Calculated properties

Formula	Symmetry	System	expt.	Method	Calculated lowest direct bandgap [eV]
rhombohedral MoAsF	R3m	+2.25% uniaxial strain along [1-100]	-	DFT (r2SCAN)	1.534
tetragonal lanthanum yttrium aluminum oxide (LaYAl₂O₆)	P4/mmm	+1.5% shear strain between [110] and [001]	-	DFT (PBE)	3.269
trigonal magnesium zinc oxide (MgZn₂O₃)	P3m1	-	MgZn2O3 (alloy, P63mc): band gap 3.99 eV (film, optical transmission)	HSE06@PBE	3.000
rhombohedral copper tantalum niobium oxide (Cu₂TaNbO₆)	R3	-	-	PBE0	2.352
trigonal Cd₂SeTe	P3m1	-	-	SCAN	0.565
hexagonal Ge₃Sn₃N₈	P6̄	+2.4% biaxial strain in the (0001) plane	-	HSE06@PBE	1.337
hexagonal aluminum niobium carbide (AlNbC₂)	P6₃mc	on the lattice of GaNbC2	-	DFT (r2SCAN)	0.789
monoclinic ZrGeSiO₆	P2	on the lattice of TiGeSiO6	-	hybrid DFT (HSE06)	6.636